DFT results

At the r2SCAN level, Li₂PtGa (space group P6₃/mmc, hexagonal) shows an enthalpy of formation of -0.62 eV per atom.
According to HSE06, monoclinic GeO2 (space group P21/c) has a computed minimum vertical gap between the valence and conduction bands of 4.15 eV, a computed Eg^SOC of 4.15 eV, a volumetric mass density of 6.33 g/cm3 and a decomposition energy (negative if stable) of 31 meV/atom. As measured, GeO2 (rutile structure, P42/mnm) has a density of 6.279 g/cm³ (298 K). As measured, GeO2 (rutile, P42/mnm) has a band gap of 4.68 eV (10 K, optical absorption) and a band gap of 4.68 eV.
According to r²SCAN+rVV10, PtSn₂Te (space group P-3m1, trigonal) has an enthalpy of formation of -0.29 eV per atom.
According to r2SCAN, a (101) slab of CaNiAs₂ (space group Cmcm, orthorhombic) (spin-paired calculation) has an E_surf of 0.70 J/m2.
At the r2SCAN level, Mg3S3Cl4 (space group Cm) shows a volumetric mass density of 2.24 g/cm3, a decomposition energy (negative if stable) of 109 meV/atom and a cohesive energy per atom of 3.44 eV per atom.
According to r2SCAN, a (01-15) slab of Pt₅In₃ (space group R3m, rhombohedral) has an E_surf of 1.23 J/m2.
At the r2SCAN level, ordered WGe₀.₂₅Si₁.₇₅ (space group P4mm, tetragonal) shows a magnetic moment of 0.00 μB per atom.
At the r²SCAN+rVV10 level, La₃GaN (space group Pm-3m, cubic) shows a modulus of rigidity (G) of 46 GPa and a Young's modulus of elasticity of 113 GPa.
According to r2SCAN, CaLa2Y2W2O12 (space group C2/m) has a bulk modulus B of 135 GPa.
At the r²SCAN+rVV10 level, Sb2TeSe2 (space group R-3m) shows a modulus of rigidity (G) of 21 GPa and a Young's modulus of elasticity of 53 GPa.
At the the study of adsorption in BEEF-vdW (on RPBE's structures) level, a (110) slab of ZrTc₄Ge₂ (space group P4₂/mnm, tetragonal) shows a BEEF-vdW error estimate for E_ads(N) of 0.34 eV.
At the r2SCAN level, TlIn₆O₉F₃ (space group P1, triclinic) shows a bulk modulus B of 141 GPa.
According to HSE06, Nb₂Mo₃O₁₄ (space group Imm2, orthorhombic) has a computed band-gap energy of 2.53 eV.
At the r²SCAN+D4 level, Bi2PtO4 (space group P-1) shows a magnetic moment of 0.00 μB per atom.
At the r²SCAN+rVV10 level, Mg₂Al₂Se₅ (space group P-3m1, trigonal) shows a modulus of rigidity (G) of 22 GPa and a Young's modulus of elasticity of 57 GPa.
According to r²SCAN+rVV10, Cs₂BaTe₂ (space group P-3m1, trigonal) has a V/N of 49.2 Å³ per atom.
According to r²SCAN+rVV10, YScGe₂ (space group Amm2, orthorhombic) has a volumetric mass density of 5.57 g/cm3, a decomposition energy (negative if stable) of 31 meV/atom, a cohesive energy per atom of 5.10 eV per atom and a DOS at the Fermi level of 0.46 per eV per atom.
According to r2SCAN, a (011) slab of MnAl (space group Pmma, orthorhombic) has an E_surf of 1.68 J/m2.
At the LDA level, a (010) slab of ScGe₂ (space group Cmcm, orthorhombic) shows a work function φ of 4.93 eV.
According to r2SCAN, Ti₂₇CuC₂₆ (space group Fm-3m, cubic) (spin-paired calculation) has an enthalpy of formation of -0.91 eV per atom.
According to r2SCAN, Be₄ThN₄ (space group I4₁/amd, tetragonal) has an enthalpy of formation of -1.32 eV per atom.
According to r2SCAN, Be2GaGeSiN5 (space group C222) has a magnetic moment of 0.00 μB per atom.
At the r²SCAN+rVV10 level, the (0001) surface of Tl2Sc7N6 (space group P63/mmc) shows an E_surf of 0.91 J/m2.
According to r²SCAN+rVV10, tetragonal InTe has a volumetric mass density of 6.28 g/cm3, a decomposition energy (negative if stable) of 67 meV/atom, a cohesive energy per atom of 2.95 eV per atom and a DOS at the Fermi level of 0.02 per eV per atom. Experimentally, it has a density of 6.29 g/cm³ (298 K).
At the r2SCAN level, NaTi₅O₈ (space group C2/m, monoclinic) shows a volumetric mass density of 4.13 g/cm3, a decomposition energy (negative if stable) of 71 meV/atom, a cohesive energy per atom of 6.35 eV per atom and a DOS at the Fermi level of 0.30 per eV per atom.
At the HSE06 level, Al₂(CN₂)₃ (space group R-3c, rhombohedral) shows a computed band-gap energy of 4.18 eV.
At the r2SCAN level, AcHf₂N₃ (space group P-3m1, trigonal) shows a V/N of 14.0 Å³ per atom.
According to HSE06, Hf₂SnO₅ (space group P2₁/c, monoclinic) has a V/N of 13.9 Å³ per atom.
At the r²SCAN+rVV10 level, Tl₃SrHgTa₃O₁₄ (space group R-3m, rhombohedral) shows a magnetic moment of 0.00 μB per atom.
According to DD-RSH-CAM, SnP2S6 (space group R3) has a computed DD-RSH-CAM band gap of 2.68 eV. Experimentally, it has a band gap of 2.3 eV (layered rhombohedral R3, single crystal, UV-Vis-NIR transmission).
At the r2SCAN level, BeGaSiBN4 (space group I-4) shows an enthalpy of formation of -1.07 eV per atom.
According to r²SCAN, against HSE06's band edges, the Cu_Zn defect in K₂ZnTe₂ (space group Ibam, orthorhombic) has a position of the defect's donor level below E_CBM of 2.66 eV, a dopant acceptor ionization energy EA − EV of 1.02 eV and a deepest defect transition level, from the nearer of the VBM and CBM of 1.02 eV.